Computed values

With PW91, we obtain for AsIn2P (space group R-3m, #166) a lowest optical phonon at the zone centre (negative if imaginary) of 84.38 cm⁻¹. With SCAN, we obtain for Ge2Pb2Se3Te3 (space group Cm, #8) a calculated band gap of 0.00 eV. Calculations on BiSbTe3 (space group R3m) (-2.25% biaxial strain in the (0001) plane) with vdW-DF-C09 yield a lowest optical phonon at the zone centre (negative if imaginary) of 49.37 cm⁻¹. With PBEsol, we obtain for MnS2Zn (space group Cm, #8) (-0.75% biaxial strain in the (010) plane) a volume of 19.4 Å³ per atom. With r2SCAN+rVV10, we obtain for NaO2V (space group C2/m, #12) a density of states within about 0.4 eV of the Fermi level of 0.399 states/eV per atom and a largest spin moment on one atom of 1.752 μB. In the lab, NaO2V (C2/m) shows an ordered moment of 0.98 μB (powder, for V). With r2SCAN+rVV10, we obtain for C2GeSn (space group R3m, #160) a volume of 13.8 Å³ per atom. With PBEsol, we obtain for Al5Cu (space group P-3m1, #164) (-1.5% uniaxial strain along [0001]) a volume of 15.2 Å³ per atom. Calculations on Al3As2O12P (space group C2, #5) (-0.8% uniaxial strain along [001]) with PBE yield a volume of 14.2 Å³ per atom. Calculations on Hf3TiN4 (space group R-3m) (+0.8% biaxial strain in the (10-10) plane) with PBE yield a strain normal to the (10-10) plane of -0.549 %. With GW (G0W0 from PBE), we obtain for ClLaTe (space group P4/nmm, #129) a calculated band gap of 1.32 eV. Calculations on Ba2PbSnO6 (space group P4/mmm) (-0.75% uniaxial strain along [100]) with PBEsol yield a volume of 14.9 Å³ per atom. Calculations on epsilon-Fe (-1.5% uniaxial strain along [11-20]) with PW91 (remark: doubtful) yield a density of states within about 0.2 eV of the Fermi level of 1.279 states/eV per atom, a mean Fermi velocity of 3.587 10⁵ m/s, an energy relative to the unstrained cell of 3.474 meV/atom and a uniaxial stress, positive in tension of -7.249 GPa. With PET-OMAD-S (machine-learned potential), we obtain for maldonite (Au2Bi) (at 1 GPa) a volume of 20.6 Å³ per atom. Measurements on Au2Bi (Fd-3m) at ambient pressure find a volume of 20.87 Å³/atom (diffraction). Calculations on reidite (O4SiZr) (space group I41/a, #88) (-1% biaxial strain in the (100) plane) with PBEsol yield a static dielectric constant of 15.5. Measurements on unstrained O4SiZr (zircon, I41/amd) find a static permittivity of 12 (293 K). With RPBE, we obtain for CaClNiP (space group I-4m2, #119) a density of states within about 0.2 eV of the Fermi level of 0.677 states/eV per atom. Calculations on NbS5Se3W3 (space group Pm, #6) (+2.25% biaxial strain in the (001) plane, other dimensions held) with PBE+D3(BJ) yield a calculated band gap of 0.00 eV.